HSE06 gives orthorhombic Zn7S3Te4 (space group Imm2) a lattice parameter a of 4.131 angstrom, a length of lattice vector b of 29.14 angstrom, a lattice constant c of 5.780 angstrom, a density of 5.081 g/cm³, a mean nearest-neighbour distance of 2.469 angstrom and a smallest first-neighbour distance of sulfur of 2.352 angstrom.
r2SCAN gives monoclinic HfMoSn2S8 (space group C2/m) (+1.5% equibiaxial strain in (010)) a lattice parameter a of 12.80 angstrom, a length of lattice vector b of 7.354 angstrom, a lattice constant c of 7.194 angstrom, a density of 4.505 g/cm³, a mean nearest-neighbour distance of 2.491 angstrom and a smallest first-neighbour distance of tin of 2.578 angstrom.
r2SCAN gives rhombohedral GaAlO3 (space group R32) a lattice parameter a of 4.876 angstrom, a lattice constant c of 13.21 angstrom, a density of 5.300 g/cm³ and a mean nearest-neighbour distance of 1.891 angstrom.
r2SCAN gives hexagonal BaO (space group P6_3/mmc) (6 GPa) a lattice parameter a of 4.408 angstrom, a lattice constant c of 5.438 angstrom, a density of 5.564 g/cm³, a mean nearest-neighbour distance of 2.545 angstrom, a smallest first-neighbour distance of oxygen of 2.545 angstrom and a maximum first-shell O–neighbour separation r_max of 2.719 angstrom. Experimentally, BaO (rock salt, Fm-3m) at ambient pressure has a density of 6.001 g/cm³ (296 K, X-ray density).
r2SCAN predicts that CdHg4Se3Te2 (space group Cm) has a lattice parameter a of 14.87 angstrom, a length of lattice vector b of 4.495 angstrom, a lattice constant c of 10.96 angstrom, a density of 7.361 g/cm³, a mean nearest-neighbour distance of 2.700 angstrom and a lattice parameter β (conventional cell) of 119.9 degrees.
r²SCAN+D3(BJ) predicts that monoclinic In4TeSe2S (space group Cm) has a lattice parameter a of 17.28 angstrom, a length of lattice vector b of 4.062 angstrom, a lattice constant c of 7.020 angstrom, a density of 5.293 g/cm³, a mean nearest-neighbour distance of 2.628 angstrom and a lattice parameter β (conventional cell) of 98.42 degrees.
r2SCAN predicts that AuSiAs (space group R3m) has a lattice parameter a of 3.648 angstrom, a lattice constant c of 17.68 angstrom, a density of 7.334 g/cm³, a mean nearest-neighbour distance of 2.333 angstrom, a smallest first-neighbour distance of gold of 2.314 angstrom and a maximum first-shell Au–neighbour separation r_max of 2.488 angstrom.
r²SCAN+rVV10 gives α-PbO (space group P4/nmm) (+3% uniaxial strain along [001]) a lattice parameter a of 3.977 angstrom, a density of 9.118 g/cm³, a mean nearest-neighbour distance of 2.320 angstrom, a smallest first-neighbour distance of oxygen of 2.320 angstrom, a maximum first-shell O–neighbour separation r_max of 2.320 angstrom and a mean strain normal to the load axis of -0.345 %. Measurements on unstrained PbO (P4/nmm) find a = 3.975, c = 5.023 Å (diffraction). Measurements on unstrained PbO (litharge, tetragonal, P4/nmm) find a density of 9.14 g/cm³ (specific gravity).